{"formula": "orthorhombic SnIr2Ca2", "sg": "Immm, No. 71", "case": "Mössbauer hyperfine parameters of 119Sn", "xc": "r²SCAN", "Sn Mössbauer isomer shift with respect to CaSnO3 or SnO2 [mm/s]": 1.68, "nuclear quadrupole splitting of Sn [mm/s]": -1.93, "Vzz(Sn) [×10²¹ V/m²]": 21.4, "EFG asymmetry parameter η at the Sn site": 0.73}
{"formula": "rhombohedral Cu6As", "sg": "R-3m, No. 166", "xc": "r²SCAN", "unscreened free-electron (Drude) plasma energy [eV]": 6.37, "lowest of the three principal unscreened plasma energies [eV]": 6.28, "lowest plasmon excitation energy [eV]": 14.73, "LSPR quality factor −ε′/ε″ (λ = 633 nm)": 0.18, "fraction of incident sunlight absorbed by an opaque specimen [%]": 35, "daylight transmittance of a 10 nm film [%]": 22}
{"formula": "orthorhombic GaRh3Y3", "sg": "Cmcm, No. 63", "xc": "r²SCAN", "ε2^inter(0.5 eV)": 70, "ε2^inter(0.75 eV)": 56, "ε2^inter(1 eV)": 38, "ε2^inter(1.25 eV)": 25, "ε2^inter(1.5 eV)": 20, "ε2^inter(2 eV)": 16}
{"formula": "tetragonal Mo4PuNa4O16", "sg": "I41/a, No. 88", "xc": "r²SCAN", "NN Mo–O separation [angstrom]": 1.73, "NN Pu–O separation [angstrom]": 2.34, "NN Na–O separation [angstrom]": 2.35}
{"formula": "orthorhombic IrRuCoW", "sg": "Pmmm, No. 47", "xc": "r²SCAN", "tungsten 5d density of states at the Fermi energy per eV per tungsten atom": 0.21, "cobalt 3d density of states at the Fermi energy per eV per cobalt atom": 0.48, "ruthenium 4d density of states at the Fermi energy per eV per ruthenium atom": 0.62, "iridium 5d density of states at the Fermi energy per eV per iridium atom": 0.46}
{"formula": "tetragonal Al2TiMg", "sg": "P4/mmm, No. 123", "xc": "r²SCAN", "atomic volume [Å3/atom]": 16.8}
{"formula": "Pd3Pt3In2", "sg": "Pmmm", "xc": "r²SCAN", "formation energy from the elements [eV per atom]": -0.46}
{"formula": "monoclinic SnPb2At6", "sg": "C2/m, No. 12", "xc": "r²SCAN+rVV10", "formation energy from the elements [eV per atom]": -0.50}
{"formula": "tetragonal AgCuZr6", "sg": "I4/mmm, No. 139", "xc": "r²SCAN", "average Bader charge of Zr [e]": 0.40, "average Bader charge of Cu [e]": -1.11, "average Bader charge of Ag [e]": -1.30}
{"formula": "YbCr2Al20", "sg": "Fd-3m", "xc": "r²SCAN", "modulus of rigidity [GPa]": 59.3, "E [GPa]": 146, "Poisson's ratio": 0.23, "crystal density [g/cm3]": 3.69, "hydrostatic bulk modulus [GPa]": 91.3, "universal anisotropy": 0.04}
{"formula": "orthorhombic VSrOF5", "sg": "Pbcm, No. 57", "xc": "r²SCAN", "magnitude of e²qQ/h at the V site [MHz]": 8.66, "highest ν_NQR(V) [MHz]": 1.85, "Vzz(O) [×10²¹ V/m²]": -3.68, "EFG asymmetry parameter η at the O site": 0.05, "magnitude of e²qQ/h at the O site [MHz]": 2.28, "highest ν_NQR(O) [MHz]": 0.683}
{"formula": "monoclinic Al5Mg2", "sg": "C2/c, No. 15", "xc": "r²SCAN", "Vzz(Mg) [×10²¹ V/m²]": 0.15, "EFG asymmetry parameter η at the Mg site": 0.45, "magnitude of e²qQ/h at the Mg site [MHz]": 0.723, "highest ν_NQR(Mg) [MHz]": 0.209}
{"formula": "monoclinic RhFeO4", "sg": "P21/c, No. 14", "xc": "HSE06", "theoretical band gap in one spin channel [eV]": 2.45}
{"formula": "monoclinic InAu11Ba", "sg": "C2/m, No. 12", "xc": "r²SCAN", "N(EF) including spin-orbit coupling [per eV per atom]": 0.29}
{"formula": "monoclinic AgCu3", "sg": "C2/m, No. 12", "xc": "r²SCAN", "real relative permittivity (n² − k²) at 633 nm": -12, "imaginary relative permittivity (2nk) at 633 nm": 7.5}
{"formula": "monoclinic Li3RbTe2", "sg": "C2/m, No. 12", "xc": "HSE06", "theoretical minimum vertical gap between the valence and conduction bands [eV]": 3.29, "theoretical band gap including spin-orbit coupling [eV]": 3.02, "theoretical spin-orbit-corrected direct band-gap energy [eV]": 3.10}
{"formula": "TmRuGe", "sg": "Pnma", "xc": "r²SCAN", "real relative permittivity (n² − k²) at 633 nm": 1.8, "imaginary relative permittivity (2nk) at 633 nm": 17}
{"formula": "monoclinic PtSr2GeN", "sg": "P21/m, No. 11", "xc": "r²SCAN", "modulus of rigidity [GPa]": 16.9, "E [GPa]": 46.0, "Poisson's ratio": 0.36, "crystal density [g/cm3]": 6.57, "hydrostatic bulk modulus [GPa]": 52.0, "universal anisotropy": 1.9}
{"formula": "tetragonal Ni4Nb4TaP4", "sg": "I4/m, No. 87", "xc": "r²SCAN", "K0 [GPa]": 231}
{"formula": "monoclinic TmTb2K3Se6", "sg": "C2/m, No. 12", "xc": "r²SCAN+rVV10", "formation energy from the elements [eV per atom]": -2.06}
{"formula": "monoclinic AuIrSr3", "sg": "C2/m, No. 12", "xc": "r²SCAN", "elastic tensor component C46 [GPa]": -4.4}
{"formula": "orthorhombic CoSbSe", "sg": "Pmn21, No. 31", "xc": "HSE06", "theoretical energy band gap [eV]": 0.26}
{"formula": "tetragonal Ag2ZrSc", "sg": "P4mm, No. 99", "xc": "r²SCAN", "ρ × λ (worst axis) [×10⁻¹⁶ Ω m²]": 15.9}
{"formula": "monoclinic Sc6SiSe5", "sg": "C2/m, No. 12", "xc": "r²SCAN", "real relative permittivity (n² − k²) at 633 nm": 3.0, "imaginary relative permittivity (2nk) at 633 nm": 4.3}
{"formula": "triclinic CH4O7P2Pu", "sg": "P-1, No. 2", "xc": "r²SCAN+rVV10", "spontaneous magnetization [T]": 0.29}
{"formula": "CH5NaO6P2", "sg": "P21/c", "xc": "r²SCAN+rVV10", "atomic volume [Å3/atom]": 10.0, "expt.": "volume = 10.54 Å³/atom (293 K, diffraction)"}
{"formula": "Cs4BrCl3", "sg": "Pm-3m", "xc": "HSE06", "theoretical energy band gap [eV]": 5.87}
{"formula": "orthorhombic Sn2Au3La", "sg": "Immm, No. 71", "xc": "r²SCAN", "theoretical band gap including spin-orbit coupling [eV]": 0.00}
{"formula": "tetragonal RbLaTa2O7 (rubidium lanthanum tantalate)", "sg": "P4/mmm, No. 123", "xc": "r²SCAN", "in-plane (ab) hole effective mass [m_0]": 2.2, "hole effective mass along [001] [m_0]": 11}
{"formula": "orthorhombic Ti2Mg2SrO7", "sg": "Imm2, No. 44", "xc": "r²SCAN", "hole effective mass along [001] [m_0]": 1.0, "hole effective mass along the a axis [m_0]": 1.2}
{"formula": "orthorhombic CuLaBaO3", "sg": "Cmcm, No. 63", "xc": "r²SCAN", "copper 3d occupation number per atom": 9.5, "DOS-weighted average of E − E_VBM over occupied Cu 3d states [eV]": -1.62, "oxygen 2p occupation number per atom": 5.0, "DOS-weighted average of E − E_VBM over occupied O 2p states [eV]": -2.34}
{"formula": "orthorhombic Rh6ZrSc5", "sg": "Cmmm, No. 65", "xc": "r²SCAN", "ε2^inter(3 eV)": 7.0, "ε2^inter(5 eV)": 13}